| crystal | symmetry | case | functional | remark | result | experiment |
|---|---|---|---|---|---|---|
| Sr4Br3Cl5 | Pm, No. 6 | +1.8% shear strain between [100] and [010] | DFT-r2SCAN | - | lowest q = 0 optical phonon frequency ν_opt (minus sign if imaginary) 30.87 1/cm; mean electronic dielectric constant ε_∞ 2.759; directionally averaged long-wavelength refractive index 1.661 | - |
| CuHg2GaSe4 | I-4 | +0.75% shear strain between [110] and [001] | DFT-r2SCAN | - | strain energy E_s 0.128 meV atom⁻¹; shear stress 0.217 GPa | - |
| Pt4TiGa3Ge4 | P-43m, No. 215 | - | DFT-HSE06 | - | density of states within about 0.4 eV of the Fermi energy 0.292 states/eV per atom | - |
| GeSiO4 | Cmmm, No. 65 | +2% biaxial strain in the (001) plane, other dimensions held | HSE06+BSE | - | RI at 589 nm (incl. excitons) 1.979 | - |
| ScGa2Al2N5 | R3m, No. 160 | - | DFT-PBEsol | - | effective mass of electrons 0.24 m₀ | - |
| HfIrAgSn | I-4m2 | - | DFT-HSE06 | - | theoretical minimum direct band gap 1.427 eV | - |
| Pb4As2ClBr | P2/m, No. 10 | - | DFT-r2SCAN | - | volume 30.2 A^3/atom | - |
| Mg3BN3 | P63/mmc | -1.5% uniaxial strain along [1-100] | DFT-PBEsol | - | volume 12.3 A^3/atom | unstrained Mg3BN3 (P63/mmc): volume = 12.46 Å³/atom (diffraction) |
| BaCN2 | R-3m, No. 166 | - | DFT-r2SCAN | - | theoretical bandgap energy 3.21 eV | - |
| SbSO | I4/mmm, No. 139 | - | r2SCAN+D3(BJ)-ATM | - | density of states within about 0.2 eV of the Fermi energy 0.063 states/eV per atom | - |
| TiV | Pm-3m, No. 221 | - | DFT-HSE06 | not the ground state; doubtful: it includes the strain energy of another functional's geometry | formation enthalpy 0.24 eV per atom | - |
| AgTlS | P-6m2 | - | N12 | - | lowest q = 0 optical phonon frequency ν_opt (minus sign if imaginary) 47.51 1/cm | - |
| Ca5SSe4 | Immm, No. 71 | - | DFT-PBEsol | doubtful | effective mass of electrons 0.38 m₀ | - |
| InGa5BAs7 | R3m, No. 160 | +3% uniaxial strain along [0001] | DFT-r2SCAN | - | lowest q = 0 optical phonon frequency ν_opt (minus sign if imaginary) 34.64 1/cm | - |
| SrAuSi | I-4m2, No. 119 | - | DFT (LDA) | doubtful: it includes the strain energy of another functional's geometry | formation enthalpy -0.63 eV per atom | - |
| MgGeTe2 | P6_3mc, No. 186 | - | DSH | - | theoretical bandgap energy 1.60 eV | - |
| Rb2SnMg2Te4 | C2/m, No. 12 | - | r2SCAN+SOC | - | volume 36.6 A^3/atom | - |
| Ge2Sn5Si | Cmm2, No. 35 | -1.5% biaxial strain in the (001) plane | DFT-r2SCAN | without LO-TO splitting | highest phonon wavenumber at q = 0 (without LO–TO splitting) 351 1/cm | - |
| Zn3SSe2 | I-4m2, No. 119 | +1.6% biaxial strain in the (001) plane | evGW0@r2SCAN | - | theoretical bandgap energy 2.87 eV | - |
| Ga4Al3PAs6 | R3m, No. 160 | - | optB86b-vdW | - | theoretical bandgap energy 0.84 eV | - |
| TaNb3S8 | R3m | - | rVV10 | - | volume 20.0 A^3/atom | - |
| TiZnBi | I4/mmm, No. 139 | +3.6% shear strain between [110] and [001] | PET-OMat-S (machine-learned potential) | without LO-TO splitting | highest phonon wavenumber at q = 0 (without LO–TO splitting) 236 1/cm | - |
| SrMg2H6 | P-31m, No. 162 | -1.5% biaxial strain in the (11-20) plane | PET-MAD-S 1.6 (machine-learned potential) | without LO-TO splitting | highest phonon wavenumber at q = 0 (without LO–TO splitting) 1376 1/cm | - |
| Sr2BiSbO6 | R-3, No. 148 | - | DFT-HSE06 | - | theoretical minimum direct band gap 4.140 eV | - |
| Ru5Ni | P-6m2, No. 187 | at 20 GPa | DFT-HSE06 | - | theoretical bandgap energy 0.00 eV | - |
| Zr3AgAu5Al3 | Imm2, No. 44 | - | EAM (force field) | - | volume 19.4 A^3/atom | - |
| Ag2HgGeS3Te | Cm, No. 8 | - | SevenNet-0 (machine-learned potential) | without LO-TO splitting | highest phonon wavenumber at q = 0 (without LO–TO splitting) 319 1/cm | - |
| FeNi4 | Immm, No. 71 | +3% biaxial strain in the (100) plane | DFT-PBEsol | - | volume 11.0 A^3/atom | - |
| W3Ir5 | Amm2, No. 38 | - | MACE-MPA-0 (machine-learned potential) | - | bulk elastic modulus 392 GPa | - |
| WZ AlAs | - | - | sX-LDA | doubtful: it includes the strain energy of another functional's geometry | relative energy vs. the sphalerite-type polymorph 5.38 meV atom⁻¹ | - |
| CaZnGa | P63/mmc | - | PET-OMAD-S (machine-learned potential) | - | isotropic shear modulus μ (Hill approximation) 38.73 GPa; Hill-averaged Young's modulus 90.96 GPa; elastic stiffness coefficient c11 129.8 GPa; elastic stiffness coefficient c12 22.87 GPa; elastic stiffness coefficient c13 23.33 GPa; elastic stiffness coefficient c33 54.13 GPa | - |
| La2Co2O3S2 | I4/mmm, No. 139 | - | DFT-HSE06 | not the ground state; doubtful | theoretical bandgap energy 1.33 eV | - |